Calculated properties

a Pourbaix diagram (r2SCAN, with tabulated energies of ions and oxides) predicts that triclinic B2Pd13 (space group P-1) (pH: 7) has a Pourbaix decomposition energy at pH 7 and 0 V of 0.23 eV atom⁻¹, an atomic fraction lost to dissolution or gas evolution at pH 7 and 0 V (excluding O and H) of 13 % and a volume ratio of oxygen-containing solid products to the parent phase at pH 7 and 0 V of 0.0.
a Pourbaix diagram (r2SCAN, with tabulated energies of ions and oxides) gives tetragonal Ni4P2Sc (space group P42/mnm) (pH: 7) a Pourbaix decomposition energy at pH 7 and 0 V of 0.75 eV atom⁻¹, an atomic fraction lost to dissolution or gas evolution at pH 7 and 0 V (excluding O and H) of 14 % and a volume ratio of oxygen-containing solid products to the parent phase at pH 7 and 0 V of 1.5.